DFT (PBE) predicts that Gd2CdS4 (I-42d) has a volume of 25.5 Å³ per atom. DFT (PBE) gives Ti6Ni7Ge6 (Cm) (no spin) a volume of 14.7 Å³ per atom. r2SCAN meta-GGA gives Heusler GdCu2In a volume of 18.3 Å³ per atom. Measurements on it find a volume of 18.32 Å³/atom (diffraction). r2SCAN meta-GGA gives LiFeSi (Pmmn) (no spin) a volume of 12.6 Å³ per atom.